Computed values

Task: estimate the r²SCAN result for Cu3AgO4 (No. 3) (remark: doubtful: the average over energy may be far from the value at the Fermi level itself, and can even change the other way).
Answer: electronic DOS in a window of about ±0.4 eV centered on the Fermi energy 0.523 states/eV per atom

Q: What does r²SCAN give for MgErNi4 (No. 216)?
A: The magnetic moment is 0.57 μ_B/atom.

Task: estimate the HSEsol result for monoclinic YHO2.
Answer: calculated minimum direct band gap 5.742 eV

Q: What does r2SCAN+rVV10 give for ordered Mg0.25Hg0.75Se (No. 160) (remark: doubtful: it includes the strain energy of another functional's geometry)?
A: The formation energy is -0.52 eV per atom.

Task: estimate the MACE-MPA-0+D3(BJ) (machine-learned potential) result for beta-tellurium dioxide (ε_biax = -4.5% in the (001) plane).
Answer: volume per atom 15.1 Å³ per atom
In experiments on unstrained TeO2 (Pbca), the volume is 15.36 Å³/atom (diffraction).

Task: estimate the PET-OMat-S (machine-learned potential) result for K5CuP2 (No. 166).
Answer: elastic stiffness coefficient c44 12.71 GPa, isotropic Poisson ratio (VRH) 0.238, longitudinal sound velocity vl (polycrystalline) 4.007 km/s, polycrystalline transverse sound velocity 2.350 km/s and Debye temperature (elastic) 250.1 K

Q: What does r²SCAN give for MoCoGe (Pnma)?
A: The formation energy is -0.08 eV per atom.

Q: What does PBEsol give for TiNb3C3 (No. 160)?
A: The volume per atom is 12.0 Å³ per atom.

Q: What does r²SCAN give for FeSi-type cobalt monosilicide?
A: The G_VRH is 132.4 GPa, the polycrystalline Young's modulus (Hill) is 336.8 GPa, the elastic stiffness coefficient c11 is 416.9 GPa, the elastic stiffness coefficient c12 is 159.9 GPa, the elastic stiffness coefficient c44 is 135.1 GPa and the isotropic Poisson ratio (VRH) is 0.271.
Measurements on it find a C11 of 345.3 GPa (single crystal, 300 K), a C12 of 131.3 GPa (single crystal, 300 K) and a C44 of 115.9 GPa (single crystal, 300 K).

Task: estimate the PBEsol result for KZnCoH6 (No. 149).
Answer: hole conductivity effective mass (directional harmonic mean) 2.292 m_0, G_VRH 18.71 GPa, polycrystalline Young's modulus (Hill) 48.68 GPa, elastic stiffness coefficient c11 97.64 GPa and elastic stiffness coefficient c12 39.41 GPa

Task: estimate the r2SCAN+D3(BJ) result for C8H7Cl4N2O2 (P21/m) (at 4.5 GPa).
Answer: a 3.496 Å, b lattice parameter 15.97 Å, lattice parameter c 8.394 Å, density 2.211 g cm⁻³, average nearest-neighbor distance 1.264 Å and maximum first-shell bond length around hydrogen 1.088 Å
Measurements on C8H7Cl4N2O2 (P21/m) find a = 3.793, b = 16.716, c = 8.855 Å (single crystal, 100 K, single-crystal X-ray diffraction, on the paper's own axes).

Task: estimate the r²SCAN result for orthorhombic AgCNS.
Answer: me* 0.82 m_0

Q: What does HSE06 give for Sr4Sn3Si (Pmm2)?
A: The calculated E_gap is 0.00 eV.

Task: estimate the PBEsol result for GeSc2S2Te2 (Imm2) (+1.5% uniaxial strain along [010]).
Answer: strain energy 2.375 meV atom⁻¹ and uniaxial normal stress (compression negative) 2.052 GPa

Q: What does r²SCAN give for NiIn4Ag (No. 123) (+1.5% biaxial strain in (001), no Poisson relaxation)?
A: The average nearest-neighbor distance is 2.908 Å, the minimum first-shell coordination distance d_min of Ag is 3.073 Å and the maximum first-shell bond length around silver is 3.164 Å.

Q: What does PBEsol give for ZrSe (No. 194)?
A: The electronic DOS in a window of about ±0.2 eV centered on the Fermi energy is 0.360 states/eV per atom, the mean magnitude of the group velocity on the Fermi surface is 3.795 10⁵ m/s, the G_VRH is 80.92 GPa, the polycrystalline Young's modulus (Hill) is 201.2 GPa, the elastic stiffness coefficient c11 is 184.2 GPa and the elastic stiffness coefficient c12 is 91.37 GPa.

Task: estimate the MACE-MPA-0 (machine-learned potential) result for TiTaNbCo (No. 216) (in the TiTaMoCo lattice).
Answer: bulk elastic modulus 261 GPa

Q: What does HSEsol give for USb2 (uranium diantimonide) (No. 129)?
A: The magnetic moment is 0.00 μ_B/atom.

Q: What does vdW-DF-C09 give for Rb2PdH6 (No. 225) (ε_biax = -0.5% in the (001) plane) (remark: doubtful)?
A: The hole conductivity effective mass (directional harmonic mean) is 4.180 m_0.

Q: What does AM05 give for Al (Fm-3m) (+2.25% shear strain between [001] and [110])?
A: The electronic DOS in a window of about ±0.2 eV centered on the Fermi energy is 0.381 states/eV per atom and the mean magnitude of the group velocity on the Fermi surface is 14.70 10⁵ m/s.

Q: What does PET-OMAD-S (machine-learned potential) give for HfSbTe4 (No. 5) (remark: doubtful: it includes the strain energy of another functional's geometry)?
A: The energy relative to the C2/m ordering with 67% unlike pairs is 12.75 meV atom⁻¹.

Task: estimate the SCAN result for Na2Li2TiS2O2 (No. 12).
Answer: hole conductivity effective mass (directional harmonic mean) 0.569 m_0

Q: What does PBEsol+DMFT give for SnPdTe3Se (No. 156) (ε_biax = +0.75% in the (0001) plane)?
A: The long-time d-shell moment in the paramagnet (maximum over sites) is 0.020 μ_B, the maximum instantaneous local moment of a d shell is 0.866 μ_B and the mass enhancement m*/m is 1.010.

Task: estimate the PBEsol result for CoCu2Al4 (No. 12) (ε_biax = +3% in the (001) plane).
Answer: volume per atom 13.4 Å³ per atom

Task: estimate the PBEsol result for NaTbO2 (C2/m) (P2/m order with 50% unlike pairs).
Answer: volume per atom 13.9 Å³ per atom

Q: What does TASK give for C10H4Cl4N2O2 (No. 15) (at 3 gigapascals)?
A: The calculated E_gap is 2.96 eV.

Q: What does vdW-DF2 give for BiAt3 (No. 148)?
A: The bulk elastic modulus is 10 GPa.

Q: What does rVV10 give for C11H12FIN4O3 (No. 1) (remark: doubtful: the cell isn't fully relaxed)?
A: The hole conductivity effective mass (directional harmonic mean) is 2.321 m_0.

Q: What does EAM (force field) give for CoPd2Ni2 (No. 107) (remark: without LO-TO splitting)?
A: The highest-frequency Γ mode without LO–TO splitting is 266 cm⁻¹.

Q: What does MS0 give for monoclinic lanthanum tantalate (No. 14) (remark: doubtful: it includes the strain energy of another functional's geometry)?
A: The formation energy is -3.42 eV per atom.

Task: estimate the HSE06 result for AsTe (No. 225) (uniaxial [001] strain of +0.5%).
Answer: calculated E_gap 0.00 eV

Q: What does PBEsol give for CoPt5Zn4 (No. 123)?
A: The formation energy is -0.45 eV per atom.